- MnCoB2 (Pmc21): AM05 net moment 0.49 μB/atom; vs experimental value: Co0.5Mn0.5B (alloy, Pnma): saturation moment per atom 0.4245 μB (VSM)
- Mn4CoAl5 (P4/mmm, no. 123): PBEsol net moment 0.89 μB/atom
- CoPtAl2 (P21): HSE06 net moment 0.28 μB/atom
- TiVSn2S8 (P-3m1, no. 164), -2.4% isotropic strain within the (0001) plane: rVV10 net moment 0.08 μB/atom
- UPTe (I4/mmm, no. 139): HSE03 net moment 0.68 μB/atom; vs experimental value: saturation moment per atom 0.4567 μB (5 K, spontaneous moment from easy-axis magnetisation)
- CoPd5 (Cmmm, no. 65), P = 7.5 GPa: optB88-vdW+SOC net moment 0.60 μB/atom
- MnCoAsP7 (Cc, no. 9): PBE net moment 0.00 μB/atom
- Bi2RuAlO6 (R-3m, no. 166): PBEsol+U net moment 0.10 μB/atom
- Co2IrNi3Ga2 (P-4m2), -0.75% biaxial strain in the (001) plane: r²SCAN net moment 0.57 μB/atom
- cubic perovskite samarium nickelate, P4/mmm starting geometry: LDA net moment 0.97 μB/atom
- hexagonal Gd2O3 (P-3m1), +1.6% biaxial strain in the (11-20) plane: PBE0 net moment 2.80 μB/atom
- TaRuNi4 (F-43m, no. 216): r²SCAN net moment 0.29 μB/atom